Computed values

Crystal & Symmetry & Case & Method & Remark & Result & measured \\
\hline
MoGe & P2$_1$3, no. 198 & - & PET-OMAD-S (machine-learned potential) & - & volume per atom 15.1 Å3/atom & - \\
Zr4W & I4/m & - & HSE06 hybrid DFT & - & ΔH$_f$ 0.11 eV atom⁻¹ & - \\
LaSF & Pnma, no. 62 & - & r2SCAN+D3(BJ)+SOC & - & volume per atom 22.4 Å3/atom & LaSF (P4/nmm): volume = 19.09 Å³/atom (diffraction) \\
PdMoW$_2$ & P4/mmm, no. 123 & - & PET-MAD-S 1.6 (machine-learned potential) & without LO-TO splitting & ω$_{max}$(Γ) 237 cm⁻¹ & - \\
RbTcF6 & Fm-3m & +3% biaxial strain in the (110) plane & WC & - & volume per atom 25.8 Å3/atom & - \\
InSiP & R3m, no. 160 & - & r2SCAN meta-GGA & - & hole effective mass (harmonic mean over directions) 0.240 mₑ; G$_H$ 42.99 GPa; aggregate Young's modulus Y (VRH) 108.1 GPa; C11 133.0 GPa; C12 46.37 GPa & - \\
BiSbSTeSe & Cm, no. 8 & - & HSE06+D3(BJ) & - & calculated min. direct gap 0.594 eV & - \\
InMoTaC & P$\bar{3}$m1, no. 164 & - & HSE06 hybrid DFT & - & ΔH$_f$ -0.27 eV atom⁻¹ & - \\
BaAs$_2$Sb & C2/m, no. 12 & - & DFT (PBEsol) & - & volume per atom 29.3 Å3/atom & - \\
Cs6OTe2 & Fm-3m & - & HSE06 hybrid DFT & - & calculated band gap 2.36 eV & - \\
Mo$_2$W & P4/nmm, no. 129 & - & r2SCAN meta-GGA & - & free-carrier plasma energy averaged over all directions 7.742 eV; unscreened plasma energy in the basal plane 7.775 eV; c-axis Drude plasma frequency 7.674 eV; direction-averaged ρλ 7.507 10⁻¹⁶ Ω m²; basal-plane ρλ 7.564 10⁻¹⁶ Ω m²; ρλ product along [001] 7.395 10⁻¹⁶ Ω m² & - \\
AlIn$_4$PAs$_4$ & R3m, no. 160 & - & DFT (PBEsol) & doubtful: the gap is so narrow that the bands may be crossed or inverted & calculated min. direct gap 0.103 eV & - \\
InPS$_3$ & C2/m, no. 12 & - & sX-LDA & - & calculated min. direct gap 1.526 eV & - \\
CaMgSe2 & P4/mmm & - & HSE06 hybrid DFT & doubtful: it includes the strain energy of another functional's geometry & energy of mixing ΔE$_{mix}$ (reference states: MgSe and CaSe, both in space group Fm$\bar{3}$m) 70.21 meV per atom & - \\
AgAuNi$_2$ & Fm$\bar{3}$m, no. 225 & on the lattice of Ni2AuSn & GAM & without LO-TO splitting & ω$_{max}$(Γ) 211 cm⁻¹ & - \\
Ca2AuAs & Fm-3m & - & WC & - & calculated min. direct gap 0.160 eV & - \\
Ga$_2$Te$_5$ & Cmc2$_1$, no. 36 & - & PET-MAD-S 1.6+D3(BJ) (machine-learned potential) & - & bulk modulus B$_0$ 20 GPa & - \\
Al$_2$Ba$_2$Se$_5$ & P$\bar{3}$m1, no. 164 & - & HSE06+D3 & - & calculated band gap 2.62 eV & - \\
PdAgC4N4 & Cmcm & - & r2SCAN+rVV10 & - & density of states within about 0.4 eV of the Fermi energy 0.267 states/eV per atom & - \\
Si$_2$CSn & Fmm2, no. 42 & +3.6% biaxial strain in the (001) plane & mBJ & - & calculated band gap 0.18 eV & - \\
Ti2PdAl3 & R-3m & - & HISS & - & magnetic moment 0.47 Bohr magnetons per atom & - \\
Sr₂AsBr & R-3m, No. 166 & - & PET-OMAD-S (machine-learned potential) & - & lowest q = 0 optical phonon frequency ν$_{opt}$ (minus sign if imaginary) 66.18 cm⁻¹ & - \\
AcCsTeSe & R3m, no. 160 & -1% uniaxial strain along [11-20] & r2SCAN meta-GGA & - & average strain perpendicular to the loading direction 0.271 % & - \\
Pd$_3$La$_2$ & Immm, no. 71 & - & DFT (PBEsol) & - & theoretical density 9.131 g/cm3; mean nearest-neighbour distance 2.794 Å; unit-cell parameter a 4.789 Å; b-axis length 5.470 Å; c-axis length 8.290 Å; mean bond length between the La site and its 15 nearest neighbours 3.338 Å & - \\